Simulation summary

r²SCAN predicts that LiMnO2 in P21/c has a largest atomic moment of 3.21 μB, a magnetisation of 0.00 T and a lead of parallel spins over the best other order of -44.7 meV per magnetic atom. When LiMnO2 (Pmmn) is measured, the ordered moment is 3.69 μB (for Mn, 11 K, neutron powder diffraction).

r²SCAN+U predicts that Fe3O2F5 in C2 has a largest atomic moment of 4.00 μB, a magnetisation of 0.00 T and a lead of parallel spins over the best other order of -200 meV per magnetic atom.

r²SCAN gives Co$_{2}$Mn$_{2}$N in P4/mmm a largest atomic moment of 3.94 μB, a magnetisation of 2.17 T, a size of the spin polarisation at Fermi level of 53 % and a lead of parallel spins over the best other order of 12.8 meV per magnetic atom.

r²SCAN+U+rVV10 gives Cl$_{6}$K$_{2}$Mo in C2/m a largest atomic moment of 1.42 μB, a magnetisation of 0.00 T and a lead of parallel spins over the best other order of -5 meV per magnetic atom.

r²SCAN+U predicts that FeMnO$_{4}$Si in Ima2 has a largest atomic moment of 4.25 μB, a magnetisation of 0.00 T and a lead of parallel spins over the best other order of -39 meV per magnetic atom.

r²SCAN gives LaLiMn$_{2}$O$_{6}$ in Pmc2$_{1}$ a largest atomic moment of 2.36 μB, a magnetisation of 0.00 T and a lead of parallel spins over the best other order of -24 meV per magnetic atom.

r²SCAN gives Ni$_{2}$Sb$_{2}$ScV in R3m a largest atomic moment of 1.98 μB, a magnetisation of 0.00 T, a size of the spin polarisation at Fermi level of 0.0 % and a lead of parallel spins over the best other order of -8.6 meV per magnetic atom.

r²SCAN+U predicts that As$_{2}$F$_{7}$Mn$_{2}$Y$_{3}$ in Immm has a largest atomic moment of 4.25 μB, a magnetisation of 0.00 T and a lead of parallel spins over the best other order of -292.1 meV per magnetic atom.